Simulation summary

compound & space group & system & method & remark & result & experiment \\
\hline
cubic Li1 Rh1 Sb1 Sc1 & F$\bar{4}$3m, cubic & - & N12-SX & - & calculated largest gap near E$_{F}$ 1.431 eV; calculated HOMO-LUMO energy gap ΔE$_{HL}$ 1.431 eV & - \\
tetragonal C2 Cr1 Ta1(110) slab & P4/mmm, tetragonal & 6.5 Å film & PBEsol & - & electronic density of states near the Fermi level (within about 0.2 eV) 0.728 states/eV per atom; spin polarisation in the vicinity of the Fermi level 46.36 %; maximum site-projected spin moment 1.767 μB & - \\
orthorhombic Mn1 Rh3 Sc2(100) slab & Cmmm, orthorhombic & 8.7 Å film & LDA & - & work function 4.04 eV & - \\
rhombohedral Ir1 Sr1 Zn2 & R$\bar{3}$m, rhombohedral & - & PBEsol & - & bulk modulus B 73 GPa & - \\
TiSbSe4 & - & neutral Se vacancy (next to 1 Sb and 2 Ti) in a sheet, 36-atom cell, from the pure elements & r2SCAN & - & formation enthalpy 0.53 eV & - \\
tetragonal Sn1 Ti2 V1 & P4/mmm, tetragonal & - & PET-OMat-S (machine-learned potential) & - & bulk modulus B 115 GPa & - \\
tetragonal B2 Fe1 Mn2(101) slab & P4/mbm, tetragonal & 7.7 Å film & r2SCAN & doubtful & work function 4.25 eV & - \\
orthorhombic C2 Ni1 Pu1(010) slab & Amm2, orthorhombic & 9.0 Å film & PBEsol & - & magnetic moment per atom 1.36 μB/atom & - \\
La4Bi2AsN2 & C2/m & In substituting for Bi, 1 in 6 & HSE06 & doubtful: it includes the strain energy of another functional's geometry & ΔE$_{sub}$ 0.59 eV & - \\
tetragonal Al5 Ni1(110) slab & P4/mmm, tetragonal & 3.9 Å film & HISS & - & work function 4.56 eV & - \\
tetragonal Ba$_{3}$SiO$_{5}$ (tribarium silicate) & I4/mcm, tetragonal & Li atom occupying a Si lattice site, 1 in 4 & mBEEF & - & total magnetization of the cell 3 μB; maximum site-projected spin moment 0.444 μB & - \\
orthorhombic Mo2 Nb3 W3 & Immm, orthorhombic & - & PBEsol & - & Debye temperature from elastic constants 375.7 K & - \\
trigonal Ir2 O6 Y1(11$\bar{2}$0) slab & P$\bar{3}$1m, trigonal & 10.4 Å film & LDA & not the ground state & electronic density of states near the Fermi level (within about 0.2 eV) 0.468 states/eV per atom & - \\
monoclinic Rh4 Sb1 Sn3 & Pm, monoclinic & neutral B at an interstitial site, 32-atom cell, from the pure elements & vdW-DF-C09 & doubtful: it includes the strain energy of another functional's geometry & formation enthalpy 0.51 eV & - \\
Gd1 I1 S1 & - & Bi atom occupying a S lattice site in a sheet, 1 in 12 & HISS & doubtful & calculated largest gap near E$_{F}$ 1.341 eV & - \\
monoclinic BiNbO$_{4}$ (bismuth orthoniobate) & C2/c, monoclinic & - & PBEsol & without LO-TO splitting & highest Γ-point phonon frequency 737 cm-1 & BiNbO4 (Pnna): highest zone-centre phonon 894 cm⁻¹ (powder, Raman scattering at room temperature) \\
tetragonal Cl2 F1 Rb1(110) slab & P4/mmm, tetragonal & 11.2 Å film & HSE06 & - & ionisation energy 7.25 eV & - \\
PbO2 & Pnma & Si substituting for Pb, 1 in 8 & r2SCAN & doubtful: the average over energy may be far from the value at the Fermi level itself, and can even change the other way & electronic density of states near the Fermi level (within about 0.4 eV) 0.284 states/eV per atom & - \\
orthorhombic Au1 Sr2 & Pnnm, orthorhombic & - & optB88-vdW & doubtful: it includes the strain energy of another functional's geometry & formation energy from the elements -0.61 eV per atom & - \\
tetragonal Bi1 O1 Sc2 & P4/nmm, tetragonal & - & mBEEF & - & electronic density of states near the Fermi level (within about 0.2 eV) 0.444 states/eV per atom & - \\
trigonal Al1 Cu1 Ti2 & P3m1, trigonal & Zn atom occupying an Al lattice site (next to 6 Al, 3 Cu and 3 Ti), 1 in 8 & PBEsol & - & electronic density of states near the Fermi level (within about 0.4 eV) 0.907 states/eV per atom & - \\
In5GaF8 & I-4 & - & r2SCAN & - & a-axis length 7.321 Å; c-axis lattice parameter 10.39 Å & - \\
La2IrRhB2N2 & P-4m2 & - & HSE06 & - & electronic density of states near the Fermi level (within about 0.2 eV) 0.154 states/eV per atom & - \\
tetragonal Hf1 Mo1 Pd1 Ti1 & P4mm, tetragonal & - & PBEsol & - & V/N 16.4 Å³ per atom & - \\